{"formula": "MnTe", "sg": "P63/mmc", "case": "+3.6% biaxial strain in the (0001) plane", "xc": "DFT (PBEsol)", "magnetic moment [μB per atom]": 0.00}
{"formula": "BaSnHf₂O₆", "sg": "I-42m", "xc": "DFT (PBE)", "formation energy [eV per atom]": -2.92}
{"formula": "zinc blende CdTe", "sg": "F-43m", "case": "+3% (111) biaxial strain", "xc": "r2SCAN meta-GGA", "remark": "without LO-TO splitting", "highest zone-center phonon [cm⁻¹]": 132, "measured": "unstrained CdTe (F-43m): highest zone-centre phonon 141 cm⁻¹ (Raman scattering)"}
{"formula": "Na₂ZnVO₄", "sg": "P-6m2", "xc": "SevenNet-l3i5 (machine-learned potential)", "bulk modulus [GPa]": 66}
{"formula": "type-VIII clathrate Si", "xc": "DFT (PBE)", "static dielectric constant": 12.1, "measured": "Si (Fd-3m): static permittivity 11.8 (DC)"}
{"formula": "Pb₂NbTiO₆", "sg": "P4/mmm", "case": "+3.6% (110) biaxial strain, out-of-plane dimension fixed", "xc": "DFT (PBEsol)", "energy relative to the unstrained cell [meV/atom]": 39.95, "mean in-plane stress, positive in tension [GPa]": 12.94}
{"formula": "Pt₃NiGeSi₃", "sg": "Pm", "case": "+3% [001] uniaxial strain", "xc": "DFT (PBEsol)", "calculated band gap [eV]": 0.00}
{"formula": "cubic diamond (C)", "case": "at 6 GPa", "xc": "r2SCAN meta-GGA", "volume [Å³ per atom]": 5.6, "measured": "C (Fd-3m) at ambient pressure: volume 5.67 Å³/atom (diffraction)"}
{"formula": "InNbS₄", "sg": "Cmmm", "case": "at 4 GPa", "xc": "DFT (PBE)", "calculated band gap [eV]": 0.00}
{"formula": "HfTiV₂O₈", "sg": "P2", "case": "at 1.5 GPa", "xc": "DFT (PBEsol)", "longest distance from V to its first shell of neighbours [Å]": 1.966, "change in volume [%]": -0.812}
{"formula": "MoRu₂Al", "sg": "Fm-3m", "case": "with the lattice vectors of NbRu₂Al", "xc": "PET-MAD-S 1.6 (machine-learned potential)", "bulk modulus [GPa]": 202}
{"formula": "ZrGeO4", "sg": "Pmn21", "xc": "DFT (PBE)", "volume [Å³ per atom]": 11.4, "measured": "ZrGeO4 (I41/a): volume 10.41 Å³/atom (diffraction)"}
{"formula": "Ge₃N₄", "sg": "I-43d", "xc": "DFT (PBEsol)", "formation energy [eV per atom]": -0.15, "measured": "Ge3N4 (phase not stated): formation enthalpy -61.9 kJ/mol (298 K)"}
{"formula": "SrHfTa₂O₈", "sg": "Cm", "case": "+1.5% (001) biaxial strain", "xc": "DFT (PBEsol)", "electron effective mass [electron masses]": 1.17}
{"formula": "FeCo", "sg": "Pm-3m", "case": "with the lattice vectors of TiCo", "xc": "r2SCAN meta-GGA", "bulk modulus [GPa]": 88, "measured": "unstrained FeCo (Pm-3m): bulk modulus 188 GPa (300 K)"}
{"formula": "HfZrSe₄", "case": "isolated sheet, under an in-plane biaxial strain of +1%", "xc": "DFT (PBE)", "mean distance to the nearest neighbour [Å]": 2.695, "height between the outermost atoms [Å]": 3.127, "shortest distance from Zr to its first shell of neighbours [Å]": 2.712, "longest distance from Zr to its first shell of neighbours [Å]": 2.715}